[DFT (PBEsol)] hcp Mg (space group No. 194), -1.2% (112̄0) biaxial strain (remark: without LO-TO splitting): highest Γ-point phonon frequency = 262 cm-1 [experiment: unstrained Mg (hcp, P63/mmc): highest zone-centre phonon 7.23 THz, or 241 cm⁻¹ (290 K, Γ3+ mode, from force-constant fit to measured phonon data)]
[MACE-MPA-0 (machine-learned potential)] NbTiGe2Si2 (space group F222) (remark: without LO-TO splitting): highest Γ-point phonon frequency = 347 cm-1
[GFN1-xTB (tight binding)] As₃Ga₂In (space group No. 156), +0.8% (101̄0) biaxial strain (remark: without LO-TO splitting): highest Γ-point phonon frequency = 241 cm-1
[PET-MAD-S 1.6 (machine-learned potential)] Ge₅Si₃ (space group No. 156), uniaxial [11̄00] strain of +3.6% (remark: without LO-TO splitting): highest Γ-point phonon frequency = 472 cm-1
[DFT (PBE)] InP, under biaxial strain of +1% in the (001) plane, other dimensions fixed (remark: without LO-TO splitting): highest Γ-point phonon frequency = 276 cm-1 [experiment: unstrained InP (zinc blende (B3), F-43m): highest zone-centre phonon 306.9 cm⁻¹ (confocal micro-Raman)]
[DFT (PBEsol)] AlN, uniaxial [112̄0] strain of -1.5% (remark: without LO-TO splitting): highest Γ-point phonon frequency = 720 cm-1 [experiment: AlN (F-43m): highest zone-centre phonon 646 cm⁻¹ (film, infrared spectroscopic ellipsometry)]
[DFT (PBE)] CsReS₄ (space group No. 141) (remark: without LO-TO splitting): highest Γ-point phonon frequency = 501 cm-1
[GFN1-xTB (tight binding)] Si₃Sn (space group No. 6) (remark: without LO-TO splitting): highest Γ-point phonon frequency = 502 cm-1
[DFT (PBE)] L10 FeNi (remark: without LO-TO splitting): highest Γ-point phonon frequency = 290 cm-1
[r²SCAN+D4] zinc blende SZn (space group No. 216) (remark: without LO-TO splitting): highest Γ-point phonon frequency = 276 cm-1 [experiment: highest zone-centre phonon 277 cm⁻¹ (Raman scattering at room temperature)]
[MACE-MPA-0 (machine-learned potential)] MoSeTe, sheet, -2.4% biaxial strain in its plane (remark: without LO-TO splitting): highest Γ-point phonon frequency = 310 cm-1
[PBE+D3] H₂O₂Zn, two-dimensional (2D) nanosheet, +2% in-plane biaxial strain (remark: without LO-TO splitting): highest Γ-point phonon frequency = 3681 cm-1
[SevenNet-l3i5 (machine-learned potential)] AgCuF₂ (space group No. 123) (remark: without LO-TO splitting): highest Γ-point phonon frequency = 260 cm-1
[SevenNet-l3i5 (machine-learned potential)] BaTiTe3 (space group P63/mmc) (remark: without LO-TO splitting): highest Γ-point phonon frequency = 194 cm-1
[DFT (PBE)] In₂Pt (space group No. 225) (remark: without LO-TO splitting): highest Γ-point phonon frequency = 130 cm-1
[PET-OMat-S (machine-learned potential)] NbP₂Ta (space group No. 44) (remark: without LO-TO splitting): highest Γ-point phonon frequency = 383 cm-1